InSc2AlO6 [R3] was studied in GGA-PBE, where its directionally averaged hole effective mass (harmonic mean) equals 1.676 m₀.
3R-S2W was studied in PBE+D3(BJ), where its directionally averaged hole effective mass (harmonic mean) equals 0.619 m₀. Experimentally, S2W (single-layer 2H, P63/mmc) has a hole mass of 0.45 m_e (monolayer, doped, 85 K, ARPES).
CGe2O2 [I-4m2] was studied in PBE+D3(BJ) (remark: doubtful), where its directionally averaged hole effective mass (harmonic mean) equals 0.663 m₀.
Within optB86b-vdW, 3R-MoSSe is found to have a directionally averaged hole effective mass (harmonic mean) of 0.763 m₀.
Within r²SCAN, Ga9In2N12Y [P1] (remark: doubtful) is found to have a directionally averaged hole effective mass (harmonic mean) of 0.617 m₀.
AlCl3 [C2/m] was studied in optB88-vdW, where its directionally averaged hole effective mass (harmonic mean) equals 1.536 m₀.
Ge5N8Si [R-3m] was studied in PBEsol+D3, where its directionally averaged hole effective mass (harmonic mean) equals 0.771 m₀.
Within GGA-PBEsol, Mg4Cd4S4TeSe3 [Imm2] is found to have a directionally averaged hole effective mass (harmonic mean) of 0.386 m₀ and a ΔH_mix relative to MgCdSSe (Pmm2) and MgCdSTe (Pmm2) of 5.497 meV atom⁻¹.
InGaAlN3 [P3m1] was studied in PBE+D3 (remark: doubtful), where its directionally averaged hole effective mass (harmonic mean) equals 0.367 m₀.
BiNa2O12SbSr6 [R-3] was studied in mBJ (remark: doubtful), where its directionally averaged hole effective mass (harmonic mean) equals 5.774 m₀.
Ba3SrMn4O12 [P-3m1] was studied in GGA-PBE (remark: not the ground state), where its directionally averaged hole effective mass (harmonic mean) equals 2.373 m₀ and its largest local magnetic moment (spin contribution) equals 2.696 μ_B.
Within SCAN, AlBN2 [Cm] (remark: doubtful) is found to have a directionally averaged hole effective mass (harmonic mean) of 0.942 m₀.
Within AM05, CdO4Zn3 [P-43m] is found to have a directionally averaged hole effective mass (harmonic mean) of 0.288 m₀, a G_Hill of 32.51 GPa, a polycrystalline Young's modulus (Hill) of 91.31 GPa, a highest zone-center phonon frequency of the computed cell of 531.0 cm^-1 and a ΔH_mix relative to ZnO (F-43m) and CdO (F-43m) of 23.28 meV atom⁻¹.
A two-dimensional crystal of BiSbSnTe4 [C2/m] (1 layer) was studied in r2SCAN+rVV10, where its directionally averaged hole effective mass (harmonic mean) equals 0.175 m₀.
A two-dimensional crystal of SSeW [P-3m1] (3 layers) was studied in r2SCAN+D3(BJ), where its directionally averaged hole effective mass (harmonic mean) equals 0.726 m₀.
Al4B4N4AsP3 [P-6m2] was studied in r2SCAN+rVV10 (remark: doubtful: the gap is so narrow that the bands may be inverted), where its directionally averaged hole effective mass (harmonic mean) equals 0.188 m₀.
MoS2Se2W [Pm] was studied in GLLB-SC, where its directionally averaged hole effective mass (harmonic mean) equals 0.873 m₀.
Within PW91, GeO8Si2Sn [P1] (remark: doubtful) is found to have a directionally averaged hole effective mass (harmonic mean) of 3.620 m₀.
Within PBE+D3(BJ), AlGa2In9Se12 [P31m] is found to have a directionally averaged hole effective mass (harmonic mean) of 0.158 m₀ and a ΔH_mix relative to In3GaSe4 (P3m1) and In3AlSe4 (P3m1) of -1.352 meV atom⁻¹.
Within r2SCAN+D3(BJ), CdCl2 [R-3m] (remark: doubtful) is found to have a directionally averaged hole effective mass (harmonic mean) of 1.288 m₀.
HgIn2Se4 [C2] was studied in GGA-PBE, where its directionally averaged hole effective mass (harmonic mean) equals 0.235 m₀.
Al7As2InP3Sb3 [Pm] was studied in GGA-PBEsol, where its directionally averaged hole effective mass (harmonic mean) equals 0.225 m₀ and its ΔH_mix relative to In8P3As2Sb3 (Pm) and Al8P3As2Sb3 (Pm) equals 11.08 meV atom⁻¹.
AlAs2Ga2Sb [P1] was studied in GGA-PBE (remark: doubtful: the gap is so narrow that the bands may be inverted), where its directionally averaged hole effective mass (harmonic mean) equals 0.065 m₀.
Within GGA-PBEsol, GePt2SiTi2 [R3m] is found to have a directionally averaged hole effective mass (harmonic mean) of 0.698 m₀, a G_Hill of 68.83 GPa, a polycrystalline Young's modulus (Hill) of 182.3 GPa, a C11 of 278.8 GPa and a C12 of 127.8 GPa.